Computed values

compound  space group  case  method  remark  result  measured
rock-salt CrN  Fm-3m  -  PET-OMat-S (machine-learned potential)  not the ground state  Voigt–Reuss–Hill shear modulus 134.8 GPa; polycrystalline Young's modulus (Hill) 328.9 GPa; elastic stiffness c11 446.7 GPa; elastic stiffness c12 70.74 GPa; elastic stiffness c44 107.6 GPa; Poisson's ratio (Voigt–Reuss–Hill average) 0.220  Young's modulus = 400 GPa (B1-NaCl); CrN (Fm-3m): C11 = 540 GPa (film, X-ray diffraction strain analysis of a polycrystalline coating), Poisson's ratio = 0.22 (film)
Co3Fe  C2/m, monoclinic  -  EAM (force field)  -  Voigt–Reuss–Hill shear modulus 51.53 GPa; polycrystalline Young's modulus (Hill) 139.9 GPa; Poisson's ratio (Voigt–Reuss–Hill average) 0.358; vL (polycrystal) 5.198 km s⁻¹; shear sound speed (polycrystalline) 2.446 km s⁻¹; Debye temperature from elastic constants 366.2 K  -
calcite-type GaBO3  -  -  GGA-PBEsol  -  Voigt–Reuss–Hill shear modulus 107.2 GPa; polycrystalline Young's modulus (Hill) 273.3 GPa; elastic stiffness c11 427.6 GPa; elastic stiffness c12 160.4 GPa; elastic stiffness c13 108.7 GPa  -
willemite-II Si3N4  I-43d, cubic  -  PET-OMat-S+D3(BJ) (machine-learned potential)  -  Voigt–Reuss–Hill shear modulus 162.5 GPa; polycrystalline Young's modulus (Hill) 403.4 GPa; elastic stiffness c11 398.7 GPa; elastic stiffness c12 190.7 GPa; elastic stiffness c44 219.1 GPa  Si3N4 (phase not stated): shear modulus = 126 GPa, Young's modulus = 310 GPa (bulk)
half-Heusler ScNiSb  F-43m  -  DFT-LDA  -  Voigt–Reuss–Hill shear modulus 75.78 GPa; polycrystalline Young's modulus (Hill) 189.1 GPa; elastic stiffness c11 234.7 GPa; elastic stiffness c12 70.28 GPa; elastic stiffness c44 71.77 GPa  -
Cs3ClBr2  P-6m2, hexagonal  -  PET-MAD-S 1.6 (machine-learned potential)  -  Voigt–Reuss–Hill shear modulus 5.36 GPa; polycrystalline Young's modulus (Hill) 14.07 GPa; elastic stiffness c11 16.13 GPa; elastic stiffness c12 9.87 GPa; elastic stiffness c13 9.19 GPa; elastic stiffness c33 25.15 GPa  -
Na2SnMoO6  R-3  -  PET-OMat-S+D3(BJ) (machine-learned potential)  -  Voigt–Reuss–Hill shear modulus 58.39 GPa; polycrystalline Young's modulus (Hill) 153.8 GPa; elastic stiffness c11 255.4 GPa; elastic stiffness c12 91.11 GPa; elastic stiffness c13 86.63 GPa; elastic stiffness c33 221.8 GPa  -
C5Si7  Cm, monoclinic  -  PET-OMat-S (machine-learned potential)  -  Voigt–Reuss–Hill shear modulus 49.07 GPa; polycrystalline Young's modulus (Hill) 127.6 GPa; Poisson's ratio (Voigt–Reuss–Hill average) 0.300; vL (polycrystal) 7.843 km s⁻¹; shear sound speed (polycrystalline) 4.190 km s⁻¹; Debye temperature from elastic constants 597.1 K  -
Fe2Co3Cu3  P-4m2, tetragonal  -  EAM (force field)  -  Voigt–Reuss–Hill shear modulus 49.84 GPa; polycrystalline Young's modulus (Hill) 132.4 GPa; elastic stiffness c11 156.6 GPa; elastic stiffness c12 113.1 GPa; elastic stiffness c13 115.7 GPa; elastic stiffness c33 154.4 GPa  -
TaVO4  Pmmm, orthorhombic  -  PET-OMat-S (machine-learned potential)  -  Voigt–Reuss–Hill shear modulus 79.03 GPa; polycrystalline Young's modulus (Hill) 209.0 GPa; Poisson's ratio (Voigt–Reuss–Hill average) 0.323; vL (polycrystal) 6.538 km s⁻¹; shear sound speed (polycrystalline) 3.347 km s⁻¹; Debye temperature from elastic constants 493.0 K  -
Ge  -  -  DFT-LDA  -  Voigt–Reuss–Hill shear modulus 55.04 GPa; polycrystalline Young's modulus (Hill) 131.9 GPa; elastic stiffness c11 127.6 GPa; elastic stiffness c12 45.30 GPa; elastic stiffness c44 66.87 GPa  shear modulus = 53.82 GPa (cubic, 298 K), Young's modulus = 130 GPa, C11 = 129.2 GPa (diamond, single crystal), C12 = 48 GPa (cubic, single crystal, 298 K), C44 = 67.1 GPa (diamond structure)
Ca2FeVO6  P4/mmm, tetragonal  -  PET-OMat-S (machine-learned potential)  -  Voigt–Reuss–Hill shear modulus 74.69 GPa; polycrystalline Young's modulus (Hill) 190.4 GPa; elastic stiffness c11 260.5 GPa; elastic stiffness c12 79.42 GPa; elastic stiffness c13 88.83 GPa; elastic stiffness c33 232.5 GPa  -
ordered Mg0.25Cd0.5Hg0.25S  P1, triclinic  P1 order with 67% unlike pairs  MACE-MPA-0 (machine-learned potential)  -  Voigt–Reuss–Hill shear modulus 14.76 GPa; polycrystalline Young's modulus (Hill) 40.30 GPa; highest zone-center phonon frequency of the computed cell 316.6 cm^-1; energy difference ΔE with respect to the Cm ordered configuration -0.784 meV per atom; Poisson's ratio (Voigt–Reuss–Hill average) 0.365; vL (polycrystal) 3.856 km s⁻¹  -
MgAl2CGe  P3m1  -  PET-OMAD-S (machine-learned potential)  -  Voigt–Reuss–Hill shear modulus 18.78 GPa; polycrystalline Young's modulus (Hill) 52.66 GPa; elastic stiffness c11 129.6 GPa; elastic stiffness c12 109.9 GPa; elastic stiffness c13 53.63 GPa; elastic stiffness c33 125.2 GPa  -
RbMgBi  P4/nmm, tetragonal  -  PET-OMAD-S (machine-learned potential)  -  Voigt–Reuss–Hill shear modulus 11.14 GPa; polycrystalline Young's modulus (Hill) 27.69 GPa; elastic stiffness c11 38.34 GPa; elastic stiffness c12 8.91 GPa; elastic stiffness c13 10.71 GPa; elastic stiffness c33 25.98 GPa  -
V6FePt  Pm-3, cubic  -  SevenNet-l3i5 (machine-learned potential)  -  Voigt–Reuss–Hill shear modulus 55.08 GPa; polycrystalline Young's modulus (Hill) 152.3 GPa; elastic stiffness c11 284.6 GPa; elastic stiffness c12 182.2 GPa; elastic stiffness c44 57.83 GPa; Poisson's ratio (Voigt–Reuss–Hill average) 0.383  -
SbB2N3  Cmc21  -  SevenNet-l3i5 (machine-learned potential)  -  Voigt–Reuss–Hill shear modulus 33.01 GPa; polycrystalline Young's modulus (Hill) 85.60 GPa; Poisson's ratio (Voigt–Reuss–Hill average) 0.297; vL (polycrystal) 4.694 km s⁻¹; shear sound speed (polycrystalline) 2.524 km s⁻¹; Debye temperature from elastic constants 390.7 K  -
CoPtCu2  Pmmm  -  MACE-MPA-0 (machine-learned potential)  -  Voigt–Reuss–Hill shear modulus 60.28 GPa; polycrystalline Young's modulus (Hill) 161.5 GPa; Poisson's ratio (Voigt–Reuss–Hill average) 0.340; vL (polycrystal) 4.489 km s⁻¹; shear sound speed (polycrystalline) 2.211 km s⁻¹; Debye temperature from elastic constants 315.7 K  -
wurtzite InAs  P63mc  -  GGA-PBE  doubtful  Voigt–Reuss–Hill shear modulus 23.00 GPa; polycrystalline Young's modulus (Hill) 59.76 GPa; elastic stiffness c11 81.70 GPa; elastic stiffness c12 40.04 GPa; elastic stiffness c13 25.61 GPa; elastic stiffness c33 99.76 GPa  InAs (F-43m): shear modulus = 30.5 GPa (isotropic average), Young's modulus = 74 GPa
FePtNi6  Fm-3m, cubic  -  MACE-MPA-0 (machine-learned potential)  -  Voigt–Reuss–Hill shear modulus 95.11 GPa; polycrystalline Young's modulus (Hill) 248.7 GPa; elastic stiffness c11 293.5 GPa; elastic stiffness c12 176.6 GPa; elastic stiffness c44 131.8 GPa; Poisson's ratio (Voigt–Reuss–Hill average) 0.308  -
SnSi3  P3m1  on the lattice of GeSi3  PET-OMat-S (machine-learned potential)  -  Voigt–Reuss–Hill shear modulus 34.78 GPa; polycrystalline Young's modulus (Hill) 94.37 GPa; elastic stiffness c11 157.2 GPa; elastic stiffness c12 86.28 GPa; elastic stiffness c13 74.03 GPa; elastic stiffness c33 207.6 GPa  -
Ti4MoN3  P63/mmc, hexagonal  -  GFN1-xTB (tight binding)  -  Voigt–Reuss–Hill shear modulus 69.55 GPa; polycrystalline Young's modulus (Hill) 185.9 GPa; elastic stiffness c11 274.5 GPa; elastic stiffness c12 151.1 GPa; elastic stiffness c13 129.8 GPa; elastic stiffness c33 337.1 GPa  -
Ti3SiC4  P-43m, cubic  -  GFN1-xTB (tight binding)  -  Voigt–Reuss–Hill shear modulus 43.14 GPa; polycrystalline Young's modulus (Hill) 119.5 GPa; elastic stiffness c11 220.7 GPa; elastic stiffness c12 148.7 GPa; elastic stiffness c44 48.67 GPa  -
YCu2PS2  I4/mmm, tetragonal  -  MACE-MPA-0 (machine-learned potential)  -  Voigt–Reuss–Hill shear modulus 16.78 GPa; polycrystalline Young's modulus (Hill) 46.10 GPa; elastic stiffness c11 103.5 GPa; elastic stiffness c12 42.74 GPa; elastic stiffness c13 34.23 GPa; elastic stiffness c33 118.7 GPa  -
Zn6SSe3Te2  P3m1  -  PET-OMat-S+D3(BJ) (machine-learned potential)  -  Voigt–Reuss–Hill shear modulus 24.09 GPa; polycrystalline Young's modulus (Hill) 63.53 GPa; elastic stiffness c11 93.62 GPa; elastic stiffness c12 46.47 GPa; elastic stiffness c13 32.45 GPa; elastic stiffness c33 115.0 GPa  -
PdNi3Si4  Pm, monoclinic  -  SevenNet-l3i5 (machine-learned potential)  -  Voigt–Reuss–Hill shear modulus 43.38 GPa; polycrystalline Young's modulus (Hill) 119.5 GPa; Poisson's ratio (Voigt–Reuss–Hill average) 0.378; vL (polycrystal) 5.892 km s⁻¹; shear sound speed (polycrystalline) 2.612 km s⁻¹; Debye temperature from elastic constants 374.3 K  -
LuYSi2O7  C2/c, monoclinic  -  SevenNet-l3i5 (machine-learned potential)  -  Voigt–Reuss–Hill shear modulus 61.84 GPa; polycrystalline Young's modulus (Hill) 162.5 GPa; Poisson's ratio (Voigt–Reuss–Hill average) 0.314; vL (polycrystal) 6.758 km s⁻¹; shear sound speed (polycrystalline) 3.519 km s⁻¹; Debye temperature from elastic constants 497.8 K  -
antiperovskite Sr3NBi  -  -  GGA-PBEsol  -  Voigt–Reuss–Hill shear modulus 39.83 GPa; polycrystalline Young's modulus (Hill) 93.56 GPa; elastic stiffness c11 103.9 GPa; elastic stiffness c12 19.92 GPa; elastic stiffness c44 38.45 GPa  -
zinc-blende CdSe  F-43m, cubic  -  r2SCAN meta-GGA  -  Voigt–Reuss–Hill shear modulus 15.38 GPa; polycrystalline Young's modulus (Hill) 42.00 GPa; elastic stiffness c11 63.44 GPa; elastic stiffness c12 46.23 GPa; elastic stiffness c44 22.68 GPa  CdSe (F-43m): Young's modulus = 53 GPa (film, on GaSb (211)B substrate, nanoindentation); CdSe (P63mc): shear modulus = 15.3 GPa
PbCdSeTe  R3m  -  PET-MAD-S 1.6 (machine-learned potential)  -  Voigt–Reuss–Hill shear modulus 17.74 GPa; polycrystalline Young's modulus (Hill) 47.34 GPa; elastic stiffness c11 72.12 GPa; elastic stiffness c12 38.98 GPa; elastic stiffness c13 34.46 GPa; elastic stiffness c33 69.73 GPa  -
ordered Mg0.5Zn0.5F2  Cmmm, orthorhombic  -  RPBE  -  Voigt–Reuss–Hill shear modulus 41.57 GPa; polycrystalline Young's modulus (Hill) 107.9 GPa  -
GeZnO2  Pmn21, orthorhombic  -  MACE-MPA-0 (machine-learned potential)  -  Voigt–Reuss–Hill shear modulus 13.41 GPa; polycrystalline Young's modulus (Hill) 33.06 GPa; Poisson's ratio (Voigt–Reuss–Hill average) 0.233; vL (polycrystal) 2.930 km s⁻¹; shear sound speed (polycrystalline) 1.729 km s⁻¹; Debye temperature from elastic constants 227.6 K  -